DFT results

We ran PET-MAD-S 1.6+D3(BJ) (machine-learned potential) on a neutral S-on-Se antisite (S_Se) (site 5 of 5) in trigonal WMo3S3Se5 (space group P3m1, trigonal) (36-atom cell, μ_i = μ_i(pure element)) and found that its formation enthalpy is -0.51 eV.
When a (100)-oriented surface of θ-Al2O3 (11.5-Å-thick slab) is calculated with PBE+D3, the electron affinity is 2.72 eV. Experiment gives Al2O3 (amorphous) an electron affinity of 3 eV.
When Ti at the Al position (Ti_Al) in trigonal AlSb (space group P3m1, trigonal) (1-in-18 replacement) is calculated with LDA, the total spin magnetic moment of the cell is 1 μ_B and the largest on-site spin moment is 0.979 μ_B.
We ran PBEsol on B at the Si position (B_Si) in cubic HfSiO4 (space group F-43m, cubic) (1-in-4 replacement) and found that its total spin magnetic moment of the cell is 1 μ_B and its largest on-site spin moment is 0.123 μ_B.
When a neutral Te-on-Mo antisite in a sheet of MoTe2 (36-atom cell) is calculated with PBEsol, the ionization potential (IP) is 4.65 eV.
We ran PBEsol on Se at the P position (Se_P) in tetragonal Ca2SnPCl3 (space group P4/mmm, tetragonal) (1-in-4 replacement) and found that its a is 5.745 Å, its unit cell dimension c is 5.642 Å, its average distance from the impurity site to the 6 nearest atoms is 2.962 Å and its atomic volume change ΔΩ/Ω_0 is 1.940 %.
We ran PBEsol on a neutral vacancy on the As sublattice (V_As) (site 1 of 3) in monoclinic B2NAs (space group Pm, monoclinic) (24 atoms/cell) and found that its DOS near E_F (about ±0.4 eV) is 0.209 states/eV per atom.
We ran PBE on triclinic InGa2AlO6 (space group P1, triclinic) and found that its a is 3.114 Å, its b-axis length is 6.033 Å, its unit cell dimension c is 6.469 Å, its density ρ is 5.483 g/cm³, its mean nearest-neighbour distance is 1.908 Å and its mean Al–neighbor distance (6 nearest neighbors) is 1.980 Å.
We ran PBEsol on Ge at a substitutional site (Ge_P) in a sheet of P (1-in-32 replacement) and found that its total spin magnetic moment of the cell is 1 μ_B and its largest on-site spin moment is 0.218 μ_B.
We ran PBE+D4 on a two-dimensional crystal of tetragonal LuOBiS2 (space group P4/nmm, tetragonal) (2 layers thick) and found that its hole effective mass (harmonic mean over directions) is 0.088 m_0.
When a (11-20)-oriented surface of trigonal B4N2PAs (space group P3m1, trigonal) (7.4-Å-thick slab) is calculated with r²SCAN (remark: doubtful: the cells may differ in a second way, such as a distortion that only some of them made, so their differences needn't come from the stated change), the ionization potential (IP) is 4.62 eV.
We ran PBE on the (11-20) surface of ScGaAlN3 (space group P3m1) (4.6 Å film) and found that its specific surface energy is 2.48 J m⁻².
When a (001)-oriented surface of monoclinic YNbO4 (space group P2/c, monoclinic) (7.9-Å-thick slab) is calculated with PBE0@PBE, the electron affinity is 2.41 eV.
We ran HSE06 on a (010)-oriented surface of monoclinic SnPbSTe (space group Cm, monoclinic) (4.4-Å-thick slab) and found that its ionization potential (IP) is 5.10 eV.
When the (010) surface of WMoSi4 (space group P21/m) (4.6 Å film) is calculated with PBE, the specific surface energy is 2.18 J m⁻².
When α-quartz GeO2 (space group P3221) is calculated with RPBE, the volume is 14.9 Å^3/atom. In experiments on it, the volume is 13.53 Å³/atom (diffraction).
We ran TPSS on a neutral Cu-on-S antisite (Cu_S) (site 1 of 3) in enargite-type Cu3PS4 (32-atom cell, μ_i = μ_i(pure element)) (remark: doubtful: it includes the strain energy of another functional's geometry) and found that its formation enthalpy is 2.97 eV.
We ran r²SCAN on neutral Li in an interstitial position (Li_i) in tetragonal Ge2Si5C (space group I-4, tetragonal) (32 atoms/cell) and found that its computed maximum bandgap in the neighbourhood of the Fermi energy is 0.479 eV and its computed E_LUMO − E_HOMO is 0.000 eV.
We ran r²SCAN on the (010) surface of MnFe3 (space group Cmmm) (4.0 Å film) and found that its total magnetic moment per atom is 2.74 Bohr magnetons per atom.
When a (100)-oriented surface of tetragonal ThOs2Si2 (space group I4/mmm, tetragonal) (8.4-Å-thick slab) is calculated with PBEsol, the work function φ is 4.34 eV.
We ran PBE on a neutral vacancy on the Al sublattice (V_Al) (next to 8 Al, 1 Nb and 3 Ti) in monoclinic TiNbAl6 (space group C2/m, monoclinic) (24-atom cell, μ_i = μ_i(pure element)) (remark: doubtful: it includes the strain energy of another functional's geometry) and found that its formation enthalpy is 2.64 eV.
When a (100)-oriented surface of tetragonal CdZn2S2Se (space group I-4m2, tetragonal) (4.0-Å-thick slab) is calculated with HSE06@PBE, the ionization potential (IP) is 6.52 eV.
When a two-dimensional crystal of orthorhombic MgSn3O4 (space group Pmm2, orthorhombic) (2 layers thick) is calculated with HSE06 (remark: doubtful), the ionization potential (IP) is 5.18 eV.
We ran PBE on a (110)-oriented surface of tetragonal La2AuZn (space group P4/mmm, tetragonal) (10.7-Å-thick slab) and found that its work function φ is 2.94 eV.
We ran LDA on a (110)-oriented surface of hawleyite (CdS) (8.4-Å-thick slab) and found that its ionization potential (IP) is 6.08 eV. When CdS (phase not stated) is measured, the ionisation energy is 6.7 eV (single crystal, (110) face, 1x1 surface).
We ran MS2 on a (001)-oriented surface of Al (10.0-Å-thick slab) (remark: doubtful) and found that its DOS near E_F (about ±0.2 eV) is 0.418 states/eV per atom.
We ran r2SCAN+D3(BJ) on tetragonal GeS2 (space group P4_2/nmc, tetragonal) and found that its computed minimum direct band gap is 1.697 eV.
When a (010)-oriented surface of monoclinic Si2CGe (space group Cm, monoclinic) (8.5-Å-thick slab) is calculated with RPBE, the electron affinity is 4.62 eV.
When a (100)-oriented surface of monoclinic ordered In0.8Ga0.2Te (space group C2/m, monoclinic) (6.2-Å-thick slab) is calculated with r²SCAN (remark: doubtful: it includes the strain energy of another functional's geometry), the specific surface energy is 0.28 J m⁻².
We ran PBEsol on Pb at the Al position (Pb_Al) in hexagonal LuAl3 (space group P6_3/mmc, hexagonal) (1-in-18 replacement) and found that its energy of substitution is 1.03 eV.
We ran PBEsol on a neutral vacancy on the P sublattice (V_P) in tetragonal Mg4PbP2As2 (space group P4/mmm, tetragonal) (36-atom cell, μ_i = μ_i(pure element)) (remark: doubtful: the cells may differ in a second way, such as a distortion that only some of them made, so their differences needn't come from the stated change) and found that its formation enthalpy is -0.90 eV.
When a (11-20)-oriented surface of rhombohedral WMoN (space group R3m, rhombohedral) (4.3-Å-thick slab) is calculated with r²SCAN (remark: doubtful: it includes the strain energy of another functional's geometry), the specific surface energy is 2.99 J m⁻².